Computed values

Within PBE+D3(BJ), Pt2Se3Te [P-3m1] is found to have a density of states within about 0.4 eV of the Fermi level of 0.326 states/eV per atom.
Within optB88-vdW, a two-dimensional (2D) nanosheet of Ti2Cl3Br3 [Cm] (1 layer) (remark: doubtful) is found to have an ionization potential of 5.16 eV.
CuH2AsO4 [Pna21] was studied in r²SCAN+D4, where its calculated widest gap near the Fermi level equals 0.691 eV and its calculated gap between filled and empty levels equals 0.406 eV.
The (100) face of NiPdGe2 [Pmn21] (5.3 Å film) was studied in DFT-r2SCAN, where its work function equals 4.41 eV.
Within DFT-PBEsol, AgCu7O4 [P2/m] is found to have a lattice constant a of 4.294 Å, a lattice constant b of 5.731 Å and a lattice constant c of 6.488 Å.
Neutral antisite K on the Cs sublattice in KCsH2F4 [I422] (under -1.5% of biaxial strain in the (001) plane, 32-atom cell, from the pure elements) was studied in MACE-MPA-0 (machine-learned potential), where its formation energy equals -0.35 eV.
Within DFT-PBEsol, the (010) face of SnHfO4 [Cmmm] (10.2 Å film) is found to have a surface energy of 1.38 J/m².
The (010) face of Sn8AuNi [C222] (11.6 Å film) was studied in DFT-PBE (remark: doubtful), where its density of states within about 0.2 eV of the Fermi level equals 0.476 states/eV per atom.
A two-dimensional (2D) nanosheet of bulk Janus 3R-MoSSe (2 layers) was studied in DFT (LDA), where its cleavage energy equals 0.35 J/m².
Within DFT-PBE, the (11-20) face of LaRbO2 [R-3m] (3.8 Å film) is found to have a calculated smallest direct gap of 2.152 eV.
Within DFT-PBEsol, BeZn2Te3 [Imm2] is found to have a lattice constant a of 4.172 Å, a lattice constant b of 12.52 Å, a lattice constant c of 5.928 Å, a density of 5.606 g/cm³, a mean distance to the nearest neighbour of 2.496 Å and a mean distance from Zn to its 4 nearest neighbours of 2.617 Å.
Experimentally, ZnS (phase not stated) has an ionisation energy of 7.5 eV (photothreshold). The (10-10) surface of wurtzite ZnS [P63mc] (9.8 Å film) was studied in HSE06@PBE, where its ionization potential equals 6.78 eV.
Within SCAN, ScCsBr2Cl [P4/mmm] is found to have a density of states within about 0.4 eV of the Fermi level of 0.567 states/eV per atom.
Within DFT-PBEsol, the (010) face of Ga2AsN [Cm] (5.3 Å film) is found to have a surface energy of 0.86 J/m².
When MoWS2Se2 (alloy, P63/mmc) is measured, the optical gap is 1.74 eV (nanostructure, UV-Vis absorbance). MoWS2Se2 [Pm] was studied in PBE+D3(BJ), where its calculated widest gap near the Fermi level equals 0.772 eV and its calculated gap between filled and empty levels equals 0.772 eV.
Within PET-OMat-S (machine-learned potential), MnFe3 [R-3m] is found to have a formation energy of 0.08 eV per atom.
Within DFT-PBEsol, ZnHgMg2Se4 [Cm] is found to have a lattice constant a of 15.44 Å, a lattice constant b of 4.184 Å, a lattice constant c of 7.217 Å, a density of 5.062 g/cm³, a mean distance to the nearest neighbour of 2.519 Å and a β of the conventional cell of 117.5 °.
The (100) face of ZnHg2Te3 [Imm2] (9.1 Å film) was studied in DFT-HSE06, where its calculated smallest direct gap equals 1.508 eV.
Within DFT-PBE, Ti2AlC MAX phase [P63/mmc] is found to have a density of states within about 0.4 eV of the Fermi level of 0.393 states/eV per atom.
Within PBE+D3(BJ), a neutral Se vacancy (site 1 of 4) in HfSSe [P3m1] (36-atom cell) is found to have a mean outward shift of the defect site's first shell of neighbours of 0.320 Å and a largest shift of a host atom of 0.344 Å.
The (110) face of FeRu [Pm-3m] (8.4 Å film) was studied in DFT-PBE, where its mean distance to the nearest neighbour equals 2.532 Å, its distance between the film's outermost nuclei equals 6.572 Å and its shortest distance between two atoms equals 2.487 Å.
Within DFT-PBEsol, Ti5MoN6 [C2/m] is found to have a density of states within about 0.4 eV of the Fermi level of 0.438 states/eV per atom.
Within PBEsol+D3(BJ), Na4SiGeS4O2 [Cm] is found to have a hole mass (harmonic mean over directions) of 1.766 m_e.
The neutral Se self-interstitial in stannite SnHgCu2Se4 (32-atom cell, from the pure elements) was studied in PET-MAD-S 1.6 (machine-learned potential), where its formation energy equals 1.69 eV.